Calculated properties

SevenNet-l3i5 (machine-learned potential) run on FePtNi6 (space group P4/mmm), +0.5% biaxial strain in the (110) plane finished: volume per atom = 11.5 A^3/atom
PBEsol run on HfTa2NbC4 (space group #8), -1.5% (001) biaxial strain finished: volume per atom = 11.0 A^3/atom
MACE-MPA-0 (machine-learned potential) run on AuCo4In3 (space group #187) finished: volume per atom = 17.7 A^3/atom
PBEsol run on Mn3ZnN (space group #221), -3% (001) biaxial strain finished: volume per atom = 9.9 A^3/atom; vs experiment: unstrained Mn3ZnN (Pm-3m): volume 11.88 Å³/atom (diffraction)
PBEsol run on manganese niobate (space group #136), -0.8% axial strain in the [110] direction finished: volume per atom = 11.4 A^3/atom; vs experiment: unstrained MnNb2O6 (Pbcn): volume 11.73 Å³/atom (diffraction)
r²SCAN run on CsGeIBr2 (space group #123) finished: volume per atom = 36.7 A^3/atom
PET-MAD-S 1.6 (machine-learned potential) run on ordered SrHf0.5Ti0.5O3 (space group #38) finished: volume per atom = 13.1 A^3/atom
MACE-MPA-0 (machine-learned potential) run on CaGe2 (space group P-3m1) finished: volume per atom = 23.3 A^3/atom